Crystal, Space group, System, experiment, Functional, Result
rhombohedral AuNiO₂, R-3m, -, -, r²SCAN, a 2.955 angstrom; unit-cell parameter c 18.08 angstrom; density ρ 10.48 g cm⁻³; mean nearest-neighbour distance 1.984 angstrom; average bond length from Ni to its 6 closest atoms 1.968 angstrom
cubic perovskite F₃KZn, -, -, "a = 4.05 Å, density = 4.02 g/cm³ (perovskite)", HSE06, a 4.079 angstrom; density ρ 3.950 g cm⁻³; mean nearest-neighbour distance 2.209 angstrom; shortest K–X distance (X in the first shell) 2.884 angstrom; distance from K to its farthest first-shell neighbor 2.884 angstrom
monoclinic As₄Ba₃Mg₂, C2/m, 1.5 GPa, -, r²SCAN, a 17.02 angstrom; b lattice parameter 4.537 angstrom; unit-cell parameter c 7.248 angstrom; density ρ 4.873 g cm⁻³; mean nearest-neighbour distance 2.835 angstrom; shortest Ba–X distance (X in the first shell) 3.262 angstrom
trigonal Al₃InP₂Sb₂, P3m1, uniaxial strain ε = +1.5% along [1-100], -, HSE06, a 4.222 angstrom; unit-cell parameter c 13.73 angstrom; density ρ 3.968 g cm⁻³; mean nearest-neighbour distance 2.477 angstrom; shortest Al–X distance (X in the first shell) 2.373 angstrom; distance from Al to its farthest first-shell neighbor 2.667 angstrom
monoclinic Al₂As₅BGaIn, Cm, "biaxial ε_∥ = +1%, (001) plane", -, HSE06, a 20.86 angstrom; b lattice parameter 3.959 angstrom; unit-cell parameter c 5.541 angstrom; density ρ 4.702 g cm⁻³; mean nearest-neighbour distance 2.337 angstrom; shortest Al–X distance (X in the first shell) 2.429 angstrom
rhombohedral Al₃BSb₄, R3m, 1 GPa, -, r²SCAN, a 4.187 angstrom; unit-cell parameter c 41.56 angstrom; density ρ 4.569 g cm⁻³; mean nearest-neighbour distance 2.514 angstrom; shortest Al–X distance (X in the first shell) 2.607 angstrom; distance from Al to its farthest first-shell neighbor 2.663 angstrom
HgZn2S2Se, Cm, -, -, HSE06, a 6.902 angstrom; b lattice parameter 3.985 angstrom; unit-cell parameter c 10.24 angstrom; density ρ 5.738 g cm⁻³; mean nearest-neighbour distance 2.416 angstrom; average bond length from Zn to its 4 closest atoms 2.408 angstrom
Cr5Te, Cmmm, at 8 GPa, -, PBEsol, a 4.040 angstrom; b lattice parameter 12.19 angstrom; unit-cell parameter c 2.963 angstrom; density ρ 8.822 g cm⁻³; mean nearest-neighbour distance 2.420 angstrom; mean Cr-site bond distance (CN = 12) 2.620 angstrom
ScGaAl2N4, Pmm2, -, -, r²SCAN, a 3.197 angstrom; b lattice parameter 6.410 angstrom; unit-cell parameter c 4.539 angstrom; density ρ 4.010 g cm⁻³; mean nearest-neighbour distance 1.933 angstrom; shortest Al–X distance (X in the first shell) 1.907 angstrom
tetragonal Si₄W₃, I4/mmm, -, -, PBEsol, a 3.172 angstrom; unit-cell parameter c 19.02 angstrom; density ρ 11.52 g cm⁻³; mean nearest-neighbour distance 2.573 angstrom
InOF, P21/c, -, InOF (Fddd): density = 6.6 g/cm³, r²SCAN, a 5.171 angstrom; b lattice parameter 5.377 angstrom; unit-cell parameter c 5.467 angstrom; density ρ 6.591 g cm⁻³; mean nearest-neighbour distance 2.138 angstrom; conventional-cell β 96.62 °
cubic FLi, Fm-3m, -, "a = 4.028 Å, density = 2.64 g/cm³ (single crystal, 295.4 K)", HSE06, a 4.011 angstrom; density ρ 2.670 g cm⁻³; mean nearest-neighbour distance 2.005 angstrom; average bond length from Li to its 6 closest atoms 2.005 angstrom
triclinic AgInSe₃Zn, P1, -, -, r²SCAN, a 4.155 angstrom; b lattice parameter 6.018 angstrom; unit-cell parameter c 7.268 angstrom; density ρ 5.550 g cm⁻³; mean nearest-neighbour distance 2.500 angstrom; average bond length from In to its 4 closest atoms 2.608 angstrom
trigonal Al₂AsGa₂N₃, P3m1, "biaxial ε_∥ = +1%, (0001) plane", -, r²SCAN, a 3.351 angstrom; unit-cell parameter c 11.03 angstrom; density ρ 4.805 g cm⁻³; mean nearest-neighbour distance 1.996 angstrom; shortest As–X distance (X in the first shell) 2.294 angstrom; distance from As to its farthest first-shell neighbor 2.476 angstrom
trigonal CrGa₂S₄, P-3m1, "biaxial ε_∥ = +1.5%, (0001) plane", "unstrained CrGa2S4 (spinel, Fd-3m): density = 4.31 g/cm³ (X-ray density)", r²SCAN+rVV10, a 3.721 angstrom; density ρ 3.677 g cm⁻³; mean nearest-neighbour distance 2.305 angstrom; shortest Cr–X distance (X in the first shell) 2.493 angstrom; distance from Cr to its farthest first-shell neighbor 2.493 angstrom
tetragonal AuBa₂CoN, P4/mmm, 1.5 GPa, -, r²SCAN, a 5.701 angstrom; unit-cell parameter c 3.518 angstrom; density ρ 7.909 g cm⁻³; mean nearest-neighbour distance 2.514 angstrom; shortest Co–X distance (X in the first shell) 1.759 angstrom; distance from Co to its farthest first-shell neighbor 1.759 angstrom
hexagonal Ga₂NiZr₆, P-62m, 6 GPa, -, r²SCAN, a 7.701 angstrom; unit-cell parameter c 3.328 angstrom; density ρ 7.242 g cm⁻³; mean nearest-neighbour distance 2.738 angstrom; shortest Zr–X distance (X in the first shell) 2.571 angstrom; distance from Zr to its farthest first-shell neighbor 3.328 angstrom
monoclinic ClGa, C2/m, -, -, rVV10, a 9.013 angstrom; b lattice parameter 4.737 angstrom; unit-cell parameter c 5.813 angstrom; density ρ 3.193 g cm⁻³; mean nearest-neighbour distance 2.456 angstrom; conventional-cell β 118.2 °
3R-S₂Ta, -, -, "a = 3.32, c = 17.94 Å (3-layer polytype, powder X-ray diffraction); S2Ta (trigonal): density = 7.16 g/cm³ (powder, x-ray diffraction)", r²SCAN+D3(BJ), a 3.319 angstrom; unit-cell parameter c 18.32 angstrom; density ρ 6.985 g cm⁻³; mean nearest-neighbour distance 2.466 angstrom; shortest S–X distance (X in the first shell) 2.465 angstrom; distance from S to its farthest first-shell neighbor 2.467 angstrom
Sr4Sb2O, I4mm, +1% uniaxial strain along [001], -, PBEsol, a 4.908 angstrom; unit-cell parameter c 17.37 angstrom; density ρ 4.842 g cm⁻³; mean nearest-neighbour distance 2.851 angstrom; shortest O–X distance (X in the first shell) 2.464 angstrom; distance from O to its farthest first-shell neighbor 2.617 angstrom
BaAl, I4/mmm, -, BaAl (phase not stated): density = 3.924 g/cm³ (X-ray density), r²SCAN, a 7.642 angstrom; unit-cell parameter c 9.447 angstrom; density ρ 3.957 g cm⁻³; mean nearest-neighbour distance 3.123 angstrom
m-O₂Zr, -, uniaxial strain ε = -1.2% along [010], "O2Zr (monoclinic (baddeleyite), P21/c): a = 5.145, b = 5.208 Å (on the paper's own axes); unstrained O2Zr (monoclinic baddeleyite, P21/c): density = 5850 kg/m³ (298 K)", r²SCAN, a 5.181 angstrom; b lattice parameter 5.163 angstrom; unit-cell parameter c 5.368 angstrom; density ρ 5.781 g cm⁻³; mean nearest-neighbour distance 2.079 angstrom; shortest Zr–X distance (X in the first shell) 2.043 angstrom
triclinic F₆MnTi, P-1, -, "F6MnTi (VF3 type, R-3c): density = 3.09 g/cm³ (powder, X-ray density)", PBEsol, a 5.425 angstrom; b lattice parameter 5.426 angstrom; unit-cell parameter c 5.532 angstrom; density ρ 3.095 g cm⁻³; mean nearest-neighbour distance 1.900 angstrom
chalcopyrite GeP₂Zn, -, "biaxial ε_∥ = +2.4%, (001) plane", "unstrained GeP2Zn (chalcopyrite, I-42d): a = 5.465, c = 10.771 Å, density = 4.17 g/cm³", r²SCAN, a 5.575 angstrom; unit-cell parameter c 10.50 angstrom; density ρ 4.071 g cm⁻³; mean nearest-neighbour distance 2.358 angstrom; shortest Zn–X distance (X in the first shell) 2.389 angstrom; distance from Zn to its farthest first-shell neighbor 2.389 angstrom